First-principles data

[DFT-LDA] MoN (P63/mmc): density of states N(E) averaged over approximately EF ± 0.4 eV = 0.419 states/eV per atom
[HISS] Ba8Bi5Te (I-4), neutral point defect C_i, 28-atom cell (remark: doubtful: the average over energy may be far from the value at the Fermi level itself, and can even change the other way): density of states N(E) averaged over approximately EF ± 0.4 eV = 0.226 states/eV per atom
[optB88-vdW] Ba8CuGa2 (C2/m), K substituting for Ba (next to 1 Cu and 3 Ga), 12.5% K: density of states N(E) averaged over approximately EF ± 0.4 eV = 1.034 states/eV per atom
[r²SCAN] Mn3Sn (P63/mmc): density of states N(E) averaged over approximately EF ± 0.4 eV = 0.949 states/eV per atom, spin polarization near EF = -14.39 %, largest local spin magnetic moment μ_spin = 2.787 Bohr magnetons [experiment: ordered moment = 3 μB (for Mn, by neutron diffraction)]